DFT results

Calculations on Ta3TiC3Si (space group Cm) with r2SCAN yield a K_0 of 140 GPa.
Calculations on KCeSiS4 (space group P21/m) with HSE06 (remark: doubtful) yield a theoretical largest gap near E_F of 3.112 eV. Experiment gives it an optical gap of 2.68 eV (powder, diffuse reflectance).
Calculations on the (110) surface of LaSc5Zn4 (space group P4/mmm) (4.7 Å film) with r2SCAN yield a theoretical band gap of 0.00 eV.
With PBEsol, we obtain for a neutral Ti vacancy in Zr4TiIn5 (space group P4/mmm) (40-atom cell, from the pure elements) a defect formation energy of 1.03 eV.